rock-salt CsBr [Fm-3m] by GGA-PBEsol -> Voigt-Reuss-Hill Poisson ratio ν_VRH 0.304, polycrystalline P-wave velocity 2.301 km/s, transverse elastic wave velocity in the polycrystal 1.220 km/s, Debye temperature from elastic constants 113.0 K [measured: CsBr (CsCl structure, Pm-3m): longitudinal speed of sound = 2.464 km/s (polycrystal, derived from elastic constants and density, VRH average); CsBr (CsCl type, Pm-3m): transverse speed of sound = 1.408 km/s (single crystal, 298 K, Hill average of single-crystal constants, ultrasonic pulse), Debye temperature = 118 K (298 K, diffraction, X-ray Debye-Waller factors); CsBr (cubic, Pm-3m): Poisson's ratio = 0.26 (293 K, polycrystalline average calculated from single-crystal elastic data)]
rocksalt LiCl [Fm-3m] by GGA-PBEsol -> Voigt-Reuss-Hill Poisson ratio ν_VRH 0.223, polycrystalline P-wave velocity 5.568 km/s, transverse elastic wave velocity in the polycrystal 3.323 km/s, Debye temperature from elastic constants 432.8 K [measured: Poisson's ratio = 0.244 (single crystal, 300 K), longitudinal speed of sound = 5.26 km/s (298 K), transverse speed of sound = 3.052 km/s (rock salt, 295 K, Hill average of single-crystal constants, ultrasonic pulse), Debye temperature = 420 K (from measurements near half the Debye temperature)]
antifluorite Rb2Se [Fm-3m] by GGA-PBEsol -> Voigt-Reuss-Hill Poisson ratio ν_VRH 0.302, polycrystalline P-wave velocity 2.744 km/s, transverse elastic wave velocity in the polycrystal 1.460 km/s, Debye temperature from elastic constants 139.8 K
cubic BAs [F-43m], at 9 GPa by GGA-PBEsol -> Voigt-Reuss-Hill Poisson ratio ν_VRH 0.189, polycrystalline P-wave velocity 8.093 km/s, transverse elastic wave velocity in the polycrystal 5.010 km/s, Debye temperature from elastic constants 701.3 K [measured: BAs (cubic, F-43m) at ambient pressure: Poisson's ratio = 0.22; BAs (zincblende, F-43m) at ambient pressure: Debye temperature = 800 K]
rock-salt RbBr [Fm-3m] by LDA -> Voigt-Reuss-Hill Poisson ratio ν_VRH 0.296, polycrystalline P-wave velocity 2.827 km/s, transverse elastic wave velocity in the polycrystal 1.522 km/s, Debye temperature from elastic constants 150.8 K [measured: Poisson's ratio = 0.301 (rock salt, single crystal, 300 K, Hill average of measured single-crystal constants, ultrasonic pulse), longitudinal speed of sound = 2.58 km/s (B1, polycrystal), transverse speed of sound = 1.37 km/s (B1, polycrystal), Debye temperature = 130 K (298 K, from elastic constants)]
rocksalt CsCl [Fm-3m] by GGA-PBEsol -> Voigt-Reuss-Hill Poisson ratio ν_VRH 0.305, polycrystalline P-wave velocity 2.633 km/s, transverse elastic wave velocity in the polycrystal 1.395 km/s, Debye temperature from elastic constants 134.8 K [measured: CsCl (CsCl type, Pm-3m): longitudinal speed of sound = 2.809 km/s (298 K, Hill average from single-crystal constants, ultrasonic pulse), transverse speed of sound = 1.594 km/s (286 K, Hill average from single-crystal constants, ultrasonic pulse), Debye temperature = 176 K (298 K); CsCl (Pm-3m): Poisson's ratio = 0.266 (298 K, adiabatic, Hill average of single-crystal elastic constants, ultrasonic)]
α-Sn [Fd-3m] by GGA-PBEsol -> Voigt-Reuss-Hill Poisson ratio ν_VRH 0.279, empirically estimated Vickers hardness 3.226 GPa, polycrystalline P-wave velocity 3.518 km/s, transverse elastic wave velocity in the polycrystal 1.947 km/s, Debye temperature from elastic constants 197.5 K [measured: Debye temperature = 210 K (gray); Sn (I41/amd): Vickers hardness = 7.2 kgf/mm², or 0.0706 GPa (polycrystal, 99.8% Sn, cast), transverse speed of sound = 1670 m/s (298 K, rolled); Sn (phase not stated): longitudinal speed of sound = 3.32 km/s (plate (bulk) velocity); Sn (tetragonal, I41/amd): Poisson's ratio = 0.33 (298 K)]
gamma-CuI [F-43m] by GGA-PBEsol -> Voigt-Reuss-Hill Poisson ratio ν_VRH 0.349, polycrystalline P-wave velocity 3.442 km/s, transverse elastic wave velocity in the polycrystal 1.658 km/s, Debye temperature from elastic constants 186.8 K [measured: longitudinal speed of sound = 2.797 km/s (zincblende, single crystal, 300 K, Hill average of single-crystal constants, ultrasonic pulse), Debye temperature = 181 K (zincblende)]
KF [Fm-3m] by GGA-PBEsol -> Voigt-Reuss-Hill Poisson ratio ν_VRH 0.273, polycrystalline P-wave velocity 4.758 km/s, transverse elastic wave velocity in the polycrystal 2.660 km/s, Debye temperature from elastic constants 333.3 K [measured: Poisson's ratio = 0.28, longitudinal speed of sound = 4.63 km/s (NaCl structure, polycrystal, derived from elastic constants and density, VRH average), transverse speed of sound = 2.549 km/s (rock salt, 300 K, Hill average of single-crystal constants, ultrasonic pulse), Debye temperature = 332.8 K (NaCl structure, from elastic constants, near 0 K)]
cubic Laves phase YRh2 by GGA-PBEsol -> Voigt-Reuss-Hill Poisson ratio ν_VRH 0.315, polycrystalline P-wave velocity 5.338 km/s, transverse elastic wave velocity in the polycrystal 2.772 km/s, Debye temperature from elastic constants 358.0 K
rocksalt NaI by GGA-PBEsol -> Voigt-Reuss-Hill Poisson ratio ν_VRH 0.273, polycrystalline P-wave velocity 2.781 km/s, transverse elastic wave velocity in the polycrystal 1.553 km/s, Debye temperature from elastic constants 160.7 K [measured: Poisson's ratio = 0.28, longitudinal speed of sound = 2.72 km/s (298 K), transverse speed of sound = 1.518 km/s (NaCl structure, polycrystal, derived from elastic constants and density, VRH average), Debye temperature = 167.5 K (from elastic constants, limit at 0 K)]
CsCl-type RbI by PET-OMAD-S (machine-learned potential) -> Voigt-Reuss-Hill Poisson ratio ν_VRH 0.270, polycrystalline P-wave velocity 2.294 km/s, transverse elastic wave velocity in the polycrystal 1.288 km/s, Debye temperature from elastic constants 123.5 K [measured: RbI (Fm-3m): longitudinal speed of sound = 2.245 km/s (298 K), transverse speed of sound = 1.198 km/s (298 K); RbI (NaCl type, Fm-3m): Debye temperature = 106 K (calorimetric); RbI (rock salt, Fm-3m): Poisson's ratio = 0.303 (298 K, Hill average of measured single-crystal constants, ultrasonic pulse)]